First-principles data

* trigonal Ga₄PN₃ (P3m1): PET-OMAD-S (machine-learned potential) cell volume per atom 13.2 Å^3/atom
* triclinic Al₃In₃P₅As (P1): DFT (PBE) density 3.799 g/cm3, mean distance to the closest neighbouring atom 2.433 Å, cell length a 7.031 Å, unit-cell edge length b 7.031 Å, cell parameter along the c axis 7.809 Å, mean bond length at the In site for 4-fold coordination 2.578 Å
* cubic LiPtIn₂ (Fm3̄m), neutral Pt on the In site, 32-atom cell: DFT (PBE) average DOS within approximately ±0.4 eV of the Fermi level 0.294 states/eV per atom
* MgGa3 (P63/mmc), neutral H interstitial, 24-atom cell, Mg-rich: SCAN (remark: doubtful: it includes the strain energy of another functional's geometry) formation enthalpy 0.70 eV
* alpha-gallium oxide (0001) surface, 11.2 Å film: HSE06@PBE ionisation energy 7.93 eV
* chalcopyrite LiGaTe2 (I-42d), (110) surface, 6.8 Å film: CHGNet 0.3.0 (machine-learned potential) γ_surf 0.18 J/m²
* 1T-hafnium disulfide, isolated sheet, 5 layers: PBE0@PBE calculated minimum direct band gap 3.521 eV
* tetragonal SrCu₂Sb₂ (100) surface (P4/nmm), 9.1 Å film: DFT (PBEsol) calculated E_gap 0.00 eV; vs expt.: bulk SrCu2Sb2 (P4/nmm): band gap 0 eV (a metal, no gap)
* monoclinic ordered Hf₀.₇₅Zr₀.₂₅SSe (Pm): PBE+D3(BJ) mean spacing of neighbouring layers 5.949 Å
* tetragonal AlAg (P4/mmm): optB88-vdW calculated E_gap 0.00 eV
* MgCuAl2 (Cmcm), neutral H interstitial, 32-atom cell: DFT (r2SCAN) largest host-atom relaxation distance 0.155 Å
* cubic AgCuNiSn (F4̄3m), Bi substituting for Sn, 1 in 8: PET-OMAD-S (machine-learned potential) substitutional energy 0.94 eV
* face-centered cubic technetium (001) surface, 11.6 Å film: DFT-LDA (remark: doubtful: it includes the strain energy of another functional's geometry) γ_surf 3.48 J/m²
* orthorhombic Sc₂GaN₃ (Cmc2₁): DFT (PBEsol) formation energy per atom -1.39 eV atom⁻¹
* monoclinic Na₂Ag₃Cl₅ (C2/m): PET-OMAD-S (machine-learned potential) (remark: without LO-TO splitting) highest phonon wavenumber at q = 0 (without LO–TO splitting) 199 cm^-1
* HfTiGa2As2 (C2), Zr substituting for Ti, 1 in 6: DFT (r2SCAN) (remark: doubtful: it includes the strain energy of another functional's geometry) substitutional energy -0.54 eV
* Janus SnSSe (P3m1), isolated sheet, 4 layers: PBE+D3(BJ) calculated minimum direct band gap 0.822 eV
* Y2ScInN4 (C2/m): DFT (PBEsol) orientationally averaged effective hole mass (harmonic average) 0.579 m0
* rhombohedral ordered Mg₀.₂Cd₀.₂Zn₀.₆Se (112̄0) surface (R3m), 6.1 Å film: PBE+D3 γ_surf 0.59 J/m²
* trigonal ordered Na₁.₅Li₁.₅Sb (112̄0) surface (P3m1), 5.1 Å film: HSE06@PBE (remark: doubtful: the k-mesh, or the interpolation on it, may be too coarse) ionisation energy 2.79 eV
* rhombohedral ordered ScIn₀.₅Ga₀.₅O₃ (R3), Cd substituting for Ga, 1 in 4: DFT (PBEsol) substitutional energy 3.92 eV
* monoclinic Sn₂GeSe₆ (C2/m), isolated sheet, 1 layer: PBE+D3(BJ) calculated minimum direct band gap 0.367 eV
* trigonal MgCd₂Te₃ (112̄0) surface (P3m1), 9.3 Å film: DFT (PBE) γ_surf 0.23 J/m²
* tetragonal Ni₄AgCuSnSb (I4̄m2): DFT-LDA (remark: doubtful: the cell and its end members may not have kept one structure) ΔH_mix relative to Ni₄AgCuSn₂ (P4/mmm) and Ni₄AgCuSb₂ (P4/mmm) -6.632 meV atom⁻¹
* orthorhombic Cu₂TeS₂Se₂ (Fmm2): PBE+D3(BJ) cell length a 7.605 Å, unit-cell edge length b 7.752 Å, cell parameter along the c axis 10.81 Å, density 4.971 g/cm3, mean distance to the closest neighbouring atom 2.377 Å, mean spacing of neighbouring layers 5.403 Å
* tetragonal La₃InN (P4/mmm), under -1.2% of biaxial strain in the (001) plane: DFT (PBEsol) average DOS within approximately ±0.4 eV of the Fermi level 0.551 states/eV per atom
* monoclinic tantalum diarsenide (100) surface (C2/m), 12.3 Å film: rSCAN work function φ 4.95 eV
* orthorhombic SnGeCSi₅ (Amm2): DFT (PBE) (remark: doubtful: the average over energy may be far from the value at the Fermi level itself, and can even change the other way) average DOS within approximately ±0.4 eV of the Fermi level 0.269 states/eV per atom
* GaBAsSb (R3m), (11-20) surface, 7.6 Å film: PBE+D3(BJ) conduction band minimum below the vacuum level 4.29 eV
* K2AgTaS4 (Fddd): DFT (PBE) calculated E_gap 2.49 eV
* Si3GeSn2 (Imm2), (100) surface, 6.2 Å film, hydrogen-capped: HSE06@PBE calculated minimum direct band gap 1.675 eV
* Al6As2PSb3 (Pmm2): DFT (PBEsol) bulk modulus 63 GPa